At the DFT-PBE level, ZnScGaO4 (Imma) shows a volume of 11 Å3/atom.
According to r2SCAN+D3(BJ)-ATM, monoclinic Cu2GeS3 (Cc) has a volume of 18 Å3/atom.
According to PET-OMat-S+D3(BJ) (machine-learned potential), MgZnBr3Cl (P-1) has a volume of 25 Å3/atom.
According to PET-OMAD-S (machine-learned potential), TiTaSi2 (P-6m2) has a volume of 15 Å3/atom.
In experiments on Ba3PbO (Pm-3m), the volume is 32.54 Å³/atom (diffraction). At the DFT-r2SCAN level, inverse perovskite Ba3PbO shows a volume of 34 Å3/atom.
Experiment gives ZnAl2O4 (Fd-3m) a volume of 9.46 Å³/atom (diffraction). At the DFT (LDA) level, ZnAl2O4 spinel shows a volume of 9 Å3/atom.
According to MACE-MPA-0+D3(BJ) (machine-learned potential), LaY3O4I4 (I4mm) has a volume of 24 Å3/atom.
According to DFT-r2SCAN, Al2InGaN4 (Cm) has a volume of 12 Å3/atom.
According to DFT-PBE, Ag4WO4 (I4/mmm) has a volume of 15 Å3/atom.
At the SevenNet-l3i5 (machine-learned potential) level, ordered Zr0.5Ti0.5O2 (C2/m) shows a volume of 14 Å3/atom.
According to DFT-PBE, TiMo5 (P4/mmm) has a volume of 16 Å3/atom.
According to DFT-PBEsol, HfZrSiO6 (P1) has a volume of 20 Å3/atom.